C7H9N (Fdd2): theory against experiment

Volume. Calculations give 9.093 Å³/atom with r2SCAN+D4, 8.8 Å³/atom with vdW-DF3-opt2, 8.917 Å³/atom with r2SCAN+rVV10, 8.928 Å³/atom with rVV10, 9.145 Å³/atom with HSE06+D3, 8.972 Å³/atom with PET-OMat-S+D3(BJ) (machine-learned potential), 8.982 Å³/atom with r2SCAN+D3(BJ) and 8.687 Å³/atom with PET-OMAD-S+D3(BJ) (machine-learned potential). Experiment gives 9.48 Å³/atom (120 K, diffraction).